Simulation summary

| crystal | space group | system | functional | result | expt. |
|---|---|---|---|---|---|
| In4P2AsSb | P-42m | - | AM05 | average volume per atom 28 Å³ per atom | - |
| 3C-SiC | F-43m | -1% biaxial strain in the (111) plane | DFT-PBE | length of lattice vector a 4.352 Å; volumetric mass density 3.232 g/cm³; mean nearest-neighbour (NN) spacing 1.881 Å; shortest C–neighbor distance in the first coordination shell 1.881 Å; distance from C to its farthest first-shell neighbor 1.893 Å; εzz (z normal to the (111) plane) 0.203 % | unstrained SiC (β, cubic, F-43m): a = 4.36 Å (300 K), density 3.21 g/cm³ (theoretical) |
| hexagonal NbHfN2 | P-6m2 | - | DFT-PBE | length of lattice vector a 3.051 Å; unit-cell edge length c 5.557 Å; volumetric mass density 11.10 g/cm³; mean nearest-neighbour (NN) spacing 2.229 Å | - |
| tetragonal Al3Cu2Ir | P4/mmm | - | DFT-PBEsol | heat of formation -0.4 eV/atom | - |
| tetragonal Ru2LaKO6 | P4/mmm | under uniaxial strain of +1.2% in the [001] direction | DFT-PBE | DOS near EF (about ±0.2 eV) 0.665 states/eV per atom; strain energy Es 0.841 meV/atom; uniaxial tensile stress (negative in compression) 0.892 GPa | - |
| hexagonal Nb2TaV3C6 | P-6 | - | DFT-PBEsol | average volume per atom 11 Å³ per atom | - |
| cubic CdLi3 | Fm-3m | - | DFT-PBEsol | length of lattice vector a 6.562 Å; volumetric mass density 3.131 g/cm³; mean nearest-neighbour (NN) spacing 2.842 Å | - |
| ZrNb5N6 | Cmmm | - | PET-OMAD-S (machine-learned potential) | average volume per atom 11 Å³ per atom | - |
| triclinic Nb2VTaO10 | P1 | biaxially strained by -4.5% in the (010) plane | DFT-PBE | distance from Nb to its farthest first-shell neighbor 2.220 Å; εzz (z normal to the (010) plane) 4.649 % | - |
| HgO | F-43m | - | PW91 | average volume per atom 19 Å³ per atom | HgO (Imm2): volume 16.13 Å³/atom (diffraction) |
| Sn2F3I | Cmcm | +1% uniaxial strain along [100] | r2SCAN+D3(BJ) | orientationally averaged effective hole mass (harmonic average) 0.588 mₑ | - |
| orthorhombic GeHfO4 | Cmmm | under uniaxial strain of -2.4% in the [001] direction | DFT-PBE | average volume per atom 11 Å³ per atom | unstrained GeHfO4 (I41/a): volume 10.34 Å³/atom (diffraction) |